{"formula": "LiMoOsGa", "sg": "F-43m", "xc": "DFT-PBEsol", "remark": "without LO-TO splitting", "highest zone-center phonon frequency [cm-1]": 449}
{"formula": "AlGa₂InSb₄", "sg": "#160", "xc": "DFT-PBEsol", "bulk modulus [GPa]": 49}
{"formula": "CaSrO₂", "sg": "#141", "xc": "DFT-PBEsol", "mean electron effective mass [m_e]": 0.53}
{"formula": "V₂BC", "sg": "#38", "xc": "DFT-r2SCAN", "formation energy [eV/atom]": -0.62}
{"formula": "Ga₄NAs₃", "sg": "#38", "xc": "DFT-PBEsol", "density of states within about 0.2 eV of the Fermi level [states/eV per atom]": 0.141}
{"formula": "Zn₂MgBeS₄", "sg": "#111", "case": "-0.5% biaxial strain parallel to (100)", "xc": "MS1", "volume [Å³/atom]": 19.0}
{"formula": "TlLaNa₂I₆", "sg": "#146", "xc": "DFT-PBEsol", "formation energy [eV/atom]": -1.39}
{"formula": "bismuth oxyselenide", "sg": "#139", "case": "+1.5% uniaxial strain parallel to [001]", "xc": "DFT-r2SCAN", "volume [Å³/atom]": 18.8, "experiment": "unstrained Bi2O2Se (I4/mmm): volume = 18.49 Å³/atom (diffraction)"}
{"formula": "CuPdMgSi", "sg": "#216", "xc": "GAM", "lowest optical phonon at the zone centre (negative if imaginary) [cm⁻¹]": 167.6}
{"formula": "chalcopyrite copper aluminum ditelluride", "xc": "DFT-r2SCAN", "remark": "doubtful: the result may have an error that comes from the set-up or the analysis", "mean linear thermal expansion coefficient at 300 K [10⁻⁶/K]": 6.327, "experiment": "linear thermal expansion coefficient = 9.13 10⁻⁶/K (chalcopyrite, powder, 298 K, average over directions, (2a+c)/3, X-ray diffraction)"}
{"formula": "PbAg₂BeTe₄", "sg": "#121", "xc": "DFT (LDA)", "density of states within about 0.2 eV of the Fermi level [states/eV per atom]": 0.505}
{"formula": "InAuHf", "sg": "#216", "xc": "DFT-HSE06", "calculated smallest direct gap [eV]": 1.193}